At the HSE06@PBE level, monoclinic MgZnSi₂O₆ (C2/c, no. 15) shows a theoretical band gap of 5.99 eV. According to PBE+D3(BJ), a freestanding sheet of rhombohedral InGaSSe (R3m, no. 160) (2 layers) has a mean distance to the nearest neighbour of 2.513 Å, a height between the outermost atoms of 13.13 Å and a mean spacing of the layers of 8.087 Å. According to DFT-LDA, tetragonal ScIrSi₃(100) (I4mm, no. 107) (8.1 Å film) (remark: doubtful: it includes the strain energy of another functional's geometry) has a surface energy of 1.31 J/m². At the r²SCAN+rVV10 level, a freestanding sheet of monoclinic TaMo₂S₅Se (Cm, no. 8) (1 layer) shows a density of states within about 0.2 eV of the Fermi level of 0.327 states/eV per atom. At the PBE+D3(BJ) level, neutral Sn_Se (site 5 of 6) in trigonal HfSnPtSe₆ (P3m1, no. 156) (36-atom cell, from the pure elements) shows a formation energy of 1.02 eV. According to PW91, a neutral Ga vacancy in GaNbC2 (P63mc) (32-atom cell, from the pure elements) (remark: doubtful: it includes the strain energy of another functional's geometry) has a formation energy of 4.94 eV. According to TPSS, Fe_Co in rhombohedral NiCoO₂ (R3̄m, no. 166) (1 in 7) has a density of states within about 0.4 eV of the Fermi level of 0.517 states/eV per atom, a spin polarisation near the Fermi level of -13.90 %, a net spin moment of the cell of 0.844 μB and a largest spin moment on one atom of 1.054 μB. At the GGA-PBE level, orthorhombic Ca₂Zr₂SO₅ (Pmn2₁, no. 31) shows a mean distance from S to its 3 nearest neighbours of 2.633 Å. According to DFT-LDA, rhombohedral Ti₂CN (R3̄m, no. 166) has a volume of 9.4 Å³ per atom. According to GGA-PBEsol, monoclinic CoNi₆(100) (C2/m, no. 12) (5.0 Å film) has a work function of 4.79 eV. At the GGA-PBEsol level, Zn substituting for Ga (site 2 of 3) in InGa3O6 (R3) (16.7% Zn) shows a lattice constant a of 5.148 Å, a lattice constant c of 13.73 Å, a mean distance from the doped site to its 6 nearest neighbours of 2.071 Å and a change in volume per atom of 0.721 %. At the GGA-PBEsol level, cubic HfFe₂ (Fd3̄m, no. 227) shows a lattice constant a of 6.886 Å. When it is measured, a = 7.02 Å. According to vdW-DF-cx, a sheet of MoO3-II (P21/m) (2 layers) has a cleavage energy of 0.36 J/m². According to GGA-PBEsol, neutral V_Se (next to 1 Hf and 2 Zr) in a sheet of Hf₂ZrS₃Se₃ (27-atom cell) (remark: doubtful) has a net spin moment of the cell of 0.222 μB and a largest spin moment on one atom of 0.078 μB. According to PET-OMat-S (machine-learned potential), tetragonal Ba₂Mg₄Pb₃Sb (P4̄m2, no. 115) has a bulk modulus of 33 GPa. According to HSE06@PBE, B1 quicklime(001) (19.4 Å film) has an electron affinity of 1.01 eV. In experiments on CaO (Fm-3m), the electron affinity is 1 eV. According to GGA-PBE, tetragonal Mg₃ZnO₄(100) (I4/mmm, no. 139) (8.5 Å film) has an electron affinity of 2.52 eV. According to rev-vdW-DF2, monoclinic Mo₄Se₅S₃ (Cm, no. 8) has a theoretical band gap of 0.85 eV. According to GGA-PBEsol, Pb2SeTe (R-3m) has a lattice constant a of 4.436 Å and a lattice constant c of 21.84 Å. According to GGA-PBE, trigonal Nb₃VC₂N₂ (P3m1, no. 156) has a density of states within about 0.4 eV of the Fermi level of 0.544 states/eV per atom. At the DFT-LDA level, hexagonal AlBNAs (P6̄m2, no. 187) shows a theoretical band gap of 0.00 eV. According to GGA-PBEsol, orthorhombic PtNiGeSi(100) (Pmn2₁, no. 31) (3.6 Å film) has a mean distance to the nearest neighbour of 2.359 Å, a distance between the film's outermost nuclei of 2.954 Å and a shortest distance between two atoms of 2.317 Å. According to PBE+D3(BJ), a neutral I interstitial in Y2GeI2 (R-3m) (35-atom cell, from the pure elements) (remark: doubtful) has a formation energy of 1.55 eV. According to Stillinger-Weber (force field), tetragonal Zn₅SSe₄ (I4̄m2, no. 119) has a volume of 22.2 Å³ per atom. According to PET-OMat-S+D3(BJ) (machine-learned potential), Cu_Mn in orthorhombic Rb₂MnS₂ (Ibam, no. 72) (1 in 6) (remark: not the ground state) has a substitution energy of 0.69 eV. At the RPBE level, diamond cubic silicon(111) (Fd3̄m, no. 227) (6.3 Å film, hydrogen-capped) (remark: doubtful: it includes the strain energy of another functional's geometry) shows a surface energy relative to the bulk and H2 molecules of 0.092 J/m². According to GGA-PBEsol, Te substituting for S (site 5 of 6) in MgZn2S3 (P3m1) (1 in 24) has a lattice constant a of 3.867 Å, a lattice constant c of 19.11 Å, a mean distance from the doped site to its 4 nearest neighbours of 2.608 Å and a change in volume per atom of 1.638 %. At the r²SCAN level, pyrite-type palladium diselenide(100) (15.8 Å film) shows a density of states within about 0.2 eV of the Fermi level of 0.470 states/eV per atom. At the DFT-LDA level, D022-TiGa₃(100) (I4/mmm, no. 139) (5.6 Å film) (remark: doubtful: it includes the strain energy of another functional's geometry) shows a surface energy of 1.79 J/m². According to DFT-LDA, P substituting for S (next to 2 Cd, 1 Co and 1 Sb) in CoCdSb2S2 (Pm) (1 in 8) has a lattice constant a of 5.147 Å, a lattice constant b of 3.725 Å, a lattice constant c of 6.203 Å, a mean distance from the doped site to its 4 nearest neighbours of 2.440 Å and a change in volume per atom of -0.147 %. According to LDA (VWN), rock-salt hafnium mononitride(110) (Fm3̄m, no. 225) (9.6 Å film) has a theoretical band gap of 0.00 eV. Experiment gives bulk HfN (Fm-3m) a band gap of 0 eV (a metal, no gap). According to GGA-PBEsol, neutral V_As (site 3 of 3) in monoclinic Ga₅As₃Sb₂ (Cm, no. 8) (30-atom cell, from the pure elements) (remark: doubtful) has a formation energy of 2.33 eV.